Computed values

compound	symmetry	system	functional	result	experiment
AlSiTe	R-3m	-	r²SCAN+rVV10	formation energy from the elements -0.29 eV atom⁻¹	-
thallium scandium oxide TlScO2	Pmmn	-	r²SCAN+rVV10	cell volume per atom 16.2 Å3/atom	-
strontium hafnium oxide Sr2Hf3O8	C2/m	gap: own, wavelength: 589, thickness: 500	r²SCAN with independent particles and r²SCAN's gap, at 589 nm	refractive index n at 589 nm (below the direct band gap) 1.97; Δn at 589 nm (for hν < direct E_g) 0.091	-
Sr2Mn2O5	Pbam	-	r²SCAN+U	largest site-resolved magnetic moment 3.19 Bohr magnetons; magnetization 0.00 T; energy of the lowest non-ferromagnetic order relative to the ferromagnetic state -44 meV per magnetic atom	ordered moment = 3.44 μB (for Mn, at 20 K, by neutron diffraction, on a powder)
Ni2Te3O8	C2/c	-	r²SCAN+U	computed E_g (direct) 3.55 eV	-
MgZnSnO4	P4122	gap: G0W0	the Bethe-Salpeter equation (on r²SCAN's bands, from G0W0's gap)	computed E_opt (lowest bright exciton, QP gap from G0W0) 4.66 eV	-
barium scandium oxide Ba2Sc2O5	Ima2	(110) face	r2SCAN	E_surf 1.03 J m-2	-
MnNi3Ge2	P63/mmc	-	r²SCAN+DMFT at 600 K with a fixed double counting	sensitivity of the electrical resistivity to a factor-of-ten decrease in the assumed scattering rate 9 %; paramagnetic-state power factor at 600 K from dynamical mean-field theory 2.4 μW/(cm K²); paramagnetic DMFT electronic thermal conductivity at 600 K 13.2 W/(m K)	-
barium vanadium oxide Ba2V2O7	P-1	-	G0W0 with spin-orbit coupling	computed band gap 6.05 eV	band gap = 3.09 eV (powder, UV-visible absorption edge)
Li2BaSiTe4	I-42m	-	Boltzmann equation in r²SCAN	Wigner coherence term as a fraction of the total lattice thermal conductivity at 300 K (r2SCAN, Boltzmann transport) 3.74 %; max-to-min anisotropy ratio of the phonon thermal conductivity at 300 K from r²SCAN BTE calculations 1.31; lattice thermal conductivity along the least conductive direction at 300 K (BTE, r2SCAN) 1.60 W/(m K); mean phonon Γ/ω at 300 K (r2SCAN BTE) 2.55 %; orientation-averaged phonon thermal conductivity at 300 K from r²SCAN Boltzmann transport calculations 1.93 W/(m K)	-
LiGd2RuO6	P21/c	-	r2SCAN	absorption length at 30.4 nm (TDDFT) 12.1 nm; absorption length at 58.4 nm (TDDFT) 8.0 nm; TDDFT reflectance at 30.4 nm 2.54 %; TDDFT reflectance at 58.4 nm 8.2 %	-
ZnAlAsS(01-18) surface	R3m	-	r²SCAN+rVV10	E_surf 0.84 J m-2	-
titanium niobium germanide Ti4NbGe3	I4/mcm	-	r2SCAN	B_0 148 GPa	-
Mn6RhPt	P4/mmm	(110) surface	r2SCAN	E_surf 1.94 J m-2	-
Sr3Ga2O6	I4/mmm	gap: HSE06, wavelength: 589, thickness: 500	HSE06 (with r²SCAN's spin-orbit coupling added)	computed SOC-corrected band gap 2.84 eV; computed difference between the minimum direct and fundamental band gaps including spin–orbit coupling 0.69 eV	-
Mo2CoB2	Immm	(013) surface, no spin	r2SCAN	workfunction 4.68 eV	-
CaAuIn	Pnma	-	Ziman's formula (on r²SCAN's electron-phonon coupling, with PBEsol's spin-orbit correction)	d ln ρ_e-ph/dT at T = 300 K (r2SCAN, SOC-corrected where applicable) 0.345 % per K	-
Nd-Rh-Al compound Nd2Rh3Al9	Cmcm	-	PBEsol	formation energy from the elements -0.81 eV atom⁻¹	-
Mg5CdO6	C2/m	-	r2SCAN	magnetization M 0.00 μB/atom	-
Cd2GeO4	Pnma	-	HSE06	computed E_g (direct) 3.11 eV; density 5.15 g/cm^3; decomposition energy (negative if stable) 30 meV atom⁻¹	Cd2GeO4 (olivine, Pnma): density = 6.4 g/cm³ (direct density measurement)
Ca3HgO4	Pmmn	(001) surface	r²SCAN+rVV10	E_surf 0.69 J m-2	-
Rh2O3(II)	-	(100) face	r2SCAN	ionisation energy 4.82 eV	-
holmium copper sulfide Ho5CuS4	I4/m	(001) face	r2SCAN	workfunction 2.91 eV	-
mcbirneyite (Cu3V2O8)	-	-	r²SCAN+U	cell volume per atom 11.9 Å3/atom	volume = 11.98 Å³/atom (diffraction)
double perovskite Ba2ScTaO6	Fm-3m	-	HSE06	computed band gap 4.67 eV	band gap = 4.66 eV (powder, diffuse reflectance)
HfAsH	P-6m2	(10-11) surface	r²SCAN+rVV10	E_surf 1.79 J m-2	-
La-Au-Tl compound LaAuTl2	I4/mmm	-	linear response in PBEsol, with spin-orbit coupling	electron-phonon coupling constant λ including spin-orbit coupling 1.21	-
cesium palladium oxide CsPd2O3	R-3m	-	r2SCAN	phononic thermal conductivity κ_ph parallel to the crystallographic a axis at 300 K from the BTE at the r2SCAN level 8.68 W/(m K); b-axis lattice thermal conductivity at 300 K from the Boltzmann transport equation with r2SCAN 8.68 W/(m K); lattice thermal conductivity along the c axis at 300 K (BTE, r2SCAN) 1.88 W/(m K); thermal-conductivity-weighted median phonon mean free path at 300 K from r2SCAN BTE calculations 17.5 nm; average LTC at 300 K excluding isotope scattering, from r2SCAN Boltzmann transport calculations 6.98 W/(m K); Γ_4ph/Γ_total of heat-carrying phonons at 300 K (r2SCAN, BTE) 6.8 %	-
sodium phosphide NaP	P212121	-	r²SCAN+rVV10	magnetization M 0.00 μB/atom	-
NaCl-type MgSe	-	-	r²SCAN+rVV10	density 4.23 g/cm^3; decomposition energy (negative if stable) -720 meV atom⁻¹; atomisation energy per atom 3.73 eV atom⁻¹	density = 4.21 g/cm³ (rock salt); MgSe (phase not stated): cohesive energy = 662 kJ/mol (heats of formation)
Na2TiTeO6	R3	-	r²SCANh	computed E_g (direct) 4.30 eV; computed SOC-corrected band gap 4.20 eV; density 4.30 g/cm^3; decomposition energy (negative if stable) -40 meV atom⁻¹	-
AgOF(100) surface	P21/c	-	r2SCAN	ionisation energy 8.34 eV	-